Calculated properties

According to PET-MAD-S 1.6 (machine-learned potential), Al2AsSb (R3m) has a volume of 26.2 Å³ per atom.

According to DFT (r2SCAN), Cr3Ge (Pm-3n) has a volume of 11.7 Å³ per atom.

At the DFT-LDA level, BaMgPt4 (F-43m) shows a volume of 18.5 Å³ per atom.

At the HSE06+D3(BJ) level, AtLaSe (R-3m) shows a volume of 36.6 Å³ per atom.

At the DFT (r2SCAN) level, Cu2Se4SnZn (I-42m) shows a volume of 23.1 Å³ per atom. Measurements on it find a volume of 22.93 Å³/atom (diffraction).

According to PET-MAD-S 1.6 (machine-learned potential), LaTi2Ir3 (P4/mmm) has a volume of 17.4 Å³ per atom.

At the DFT (r2SCAN) level, FeLaO9Ru2Sr2 (P-3m1) shows a volume of 12.2 Å³ per atom.

According to DFT-LDA, AgAuCdS4Si (I-4) has a volume of 21.1 Å³ per atom.

At the HISS level, Mg3PtZn2 (P4/mmm) shows a volume of 17.0 Å³ per atom.

According to hybrid DFT (HSE06), SSeSn2 (C2/m) has a volume of 25.9 Å³ per atom.

According to r2SCAN+rVV10, C5H3ClN2O2 (P1) has a volume of 11.0 Å³ per atom. In the lab, it shows a volume of 11.50 Å³/atom (100 K, diffraction).

According to DFT (PBEsol), AgGaO2 (I-42d) (ε_[110] = -1.2%, uniaxial) has a volume of 13.4 Å³ per atom. When unstrained AgGaO2 (Pna21) is measured, the volume is 13.59 Å³/atom (293 K, diffraction).

At the r2SCAN+rVV10 level, B2Co3Sc (P6/mmm) shows a volume of 10.0 Å³ per atom. When it is measured, the volume is 10.23 Å³/atom (diffraction).

At the GFN1-xTB (tight binding) level, Cu shows a volume of 14.0 Å³ per atom. Experiment gives Cu (Fm-3m) a volume of 11.81 Å³/atom (diffraction).

According to PET-OMat-S (machine-learned potential), Pb3S4Se2Sn3 (P3m1) (ε_[0001] = -1%, uniaxial) has a volume of 26.9 Å³ per atom.

At the DFT (r2SCAN) level, Se3Sr (Pc) shows a volume of 29.1 Å³ per atom.

According to PET-OMat-S (machine-learned potential), GaIn3S3Se (Pm) (biaxially strained by -1% in the (001) plane) has a volume of 26.8 Å³ per atom.

At the DFT-LDA level, baddeleyite-type NbNO (P21/c) shows a volume of 10.3 Å³ per atom. Experiment gives NbNO (P21/c) a volume of 10.65 Å³/atom (diffraction).

At the PET-OMat-S (machine-learned potential) level, Hg2Mg5S6Se (Imm2) shows a volume of 24.7 Å³ per atom.

According to hybrid DFT (HSE06), CoTe5 (P2/m) (remark: doubtful: it relaxed to a cell whose proportions differ from the given one's by over 8%) has a volume of 30.0 Å³ per atom.

At the DFT-LDA level, CdMg2S5Zn2 (I-4m2) (biaxially strained by +1.5% in the (001) plane) shows a volume of 21.5 Å³ per atom.

At the rVV10 level, Hf2SSeTe4Zr (Cm) shows a volume of 29.3 Å³ per atom.

According to DFT (r2SCAN), Br4Cu2LiTl (I222) has a volume of 28.1 Å³ per atom.

According to GFN1-xTB (tight binding), luzonite-type InGa3P4 (P-43m) has a volume of 23.1 Å³ per atom.

According to PBEsol+D3(BJ), As2Se3 (C2/m) (ε_[010] = -1%, uniaxial) has a volume of 21.6 Å³ per atom. In experiments on unstrained As2Se3 (C2/m), the volume is 23.13 Å³/atom (diffraction).

According to CHGNet 0.3.0+D3(BJ) (machine-learned potential), SC16 GaAs (Pa-3) has a volume of 20.6 Å³ per atom. Measurements on GaAs (F-43m) find a volume of 22.59 Å³/atom (diffraction).

According to DFT (PBEsol), AgGaPdPt (I4/mmm) (biaxially strained by +2% in the (001) plane) has a volume of 15.1 Å³ per atom.

According to DFT (PBEsol), Rb4GaBr5 (I4) has a volume of 38.0 Å³ per atom.

At the DFT (PBEsol) level, YSc3C2Se2 (P3m1) shows a volume of 16.8 Å³ per atom.

At the hybrid DFT (HSE06) level, Ga2GeTe (I-42d) (under 4 GPa) shows a volume of 25.1 Å³ per atom.

According to vdW-DF3-opt2, Ag2PbS3 (Cmc21) has a volume of 25.4 Å³ per atom.

According to DFT (r2SCAN), InO3Sc (Pmn21) has a volume of 11.1 Å³ per atom.